First-principles data

Task: estimate the BEEF-vdW result for FeNi9Pt2 (space group P4/mmm, #123).
Answer: density of states within about 0.4 eV of the Fermi level 1.227 states/eV per atom, spin polarisation near the Fermi level -55.48 % and largest spin moment on one atom 2.887 μB

Q: What does DFT-LDA give for HfPt2S6 (space group R-3, #148)?
A: The calculated band gap is 1.2 eV.

Q: What does DFT (PBEsol) give for a sheet of Mo5Se8Te2?
A: The ionization energy is 5.2 eV.

Q: What does HSE06 hybrid DFT give for CrInO3 (space group R-3, #148)?
A: The magnetic moment is 0.6 μB per atom.

Task: estimate the DFT-LDA result for a neutral Cu antisite on the Mg site (Cu_Mg) in Cu5Ga4Mg2 (space group Fmmm, #69) (33-atom cell, from the pure elements) (remark: doubtful: it includes the strain energy of another functional's geometry).
Answer: formation energy 1.1 eV

Q: What does r2SCAN meta-GGA give for a neutral Y vacancy defect (Vac_Y) in In5NiY3 (space group P31m, #157) (27-atom cell)?
A: The mean outward shift of the defect site's first shell of neighbours is -0.063 Å and the largest shift of a host atom is 0.160 Å.

Q: What does DFT (PBEsol) give for Eu substituting for Ba (Eu_Ba) in BaSi2 (barium silicide) (space group P6/mmm, #191) (1 in 12)?
A: The lattice constant a is 4.087 Å, the lattice constant c is 4.934 Å, the mean distance from the doped site to its 12 nearest neighbours is 3.348 Å and the change in volume per atom is -1.359 %.

Q: What does PBEsol+D3 give for a neutral Ga-on-In antisite in InGaTe3 (space group P1) (30-atom cell, from the pure elements) (remark: doubtful: it includes the strain energy of another functional's geometry)?
A: The formation energy is 0.1 eV.

Task: estimate the TM result for the (11-20) surface plane of Cs2HgK2Sb2 (space group R-3m, #166) (9.1 Å film).
Answer: ionization energy 2.8 eV

Q: What does HSE06 hybrid DFT give for Ba2CuO6Te (space group I4/mmm, #139)?
A: The density of states within about 0.4 eV of the Fermi level is 0.000 states/eV per atom and the largest spin moment on one atom is 0.799 μB.

Task: estimate the HSE06 hybrid DFT result for a neutral Ag vacancy (site 1 of 2) in CsRbAg2HfSe4 (space group P2) (36-atom cell, from the pure elements) (remark: doubtful: it includes the strain energy of another functional's geometry).
Answer: formation energy 1.8 eV

Q: What does r²SCAN+SOC give for CuPSr (space group P-6m2, #187) (remark: doubtful: it includes the strain energy of another functional's geometry)?
A: The formation energy is -0.9 eV per atom.

Q: What does optB88-vdW give for Cs4O5Sb2 (space group Cm, #8) (remark: doubtful)?
A: The hole mass (harmonic mean over directions) is 2.736 m_e.

Q: What does TM give for vacancy-ordered double perovskite rubidium hexachlorohafnate (space group Fm-3m, #225)?
A: The calculated band gap is 4.2 eV.

Measurements on Cu0.6Au0.4 (alloy) find a mean surface energy of 0.93 J/m² (1123 K).
Q: What does DFT (PBEsol) give for the (0001) surface of Au2Cu3 (space group R-3m) (7.1 Å film)?
A: The surface energy is 1.4 J/m².

Q: What does PET-OMat-S (machine-learned potential) give for a neutral C interstitial defect (C_i) in Al10Cu4Ru (space group I4/mmm, #139) (30-atom cell, from the pure elements)?
A: The formation energy is 1.3 eV.

Task: estimate the BLYP result for a neutral Zr vacancy defect (Vac_Zr) in Ga3Mg3Zr2 (space group Pmmm, #47) (32-atom cell, from the pure elements) (remark: doubtful: it includes the strain energy of another functional's geometry).
Answer: formation energy 1.3 eV

Task: estimate the DFT (PBEsol) result for a neutral Ge antisite on the Zr site (Ge_Zr) (4-fold site) in GeO8Zr3 (space group I-42m, #121) (24-atom cell, from the pure elements).
Answer: formation energy 5.8 eV

Task: estimate the HSE06 hybrid DFT result for the (11-20) surface plane of BeCd3S2Te2 (space group R3m, #160) (10.5 Å film).
Answer: electron affinity 3.8 eV

Task: estimate the r²SCAN+D3(BJ) result for P substituting for Se (P_Se) (site 3 of 4) in Mo3S4Se4Ta (space group P1, #1) (1 in 8).
Answer: density of states within about 0.4 eV of the Fermi level 0.368 states/eV per atom

In experiments on TaS2 (P63/mmc), the work function is 5.6 eV.
Task: estimate the r2SCAN meta-GGA result for a sheet of 2H-tantalum disulphide (4 layers).
Answer: work function 6.1 eV

Task: estimate the HISS result for the (100) surface of Pd4AuIn (space group C2/m) (4.2 Å film).
Answer: calculated band gap 0.0 eV

Q: What does r²SCAN+D4 give for Cd substituting for Ga (Cd_Ga) (4-fold site) in Ga4MgO8Zn (space group C2/m, #12) (1 in 8)?
A: The substitution energy is 4.0 eV.

Experiment gives SrRuO3 (Pnma) a shear modulus of 60.1 GPa (sound velocities) and a Young's modulus of 161 GPa (sound velocities).
Q: What does HSE06 hybrid DFT give for cubic monostrontium ruthenate?
A: The density of states within about 0.4 eV of the Fermi level is 0.175 states/eV per atom, the spin polarisation near the Fermi level is -92.97 %, the shear modulus (Hill average) is 97.67 GPa, the Young's modulus (Hill average) is 252.2 GPa, the elastic constant C11 is 377.2 GPa and the elastic constant C12 is 113.6 GPa.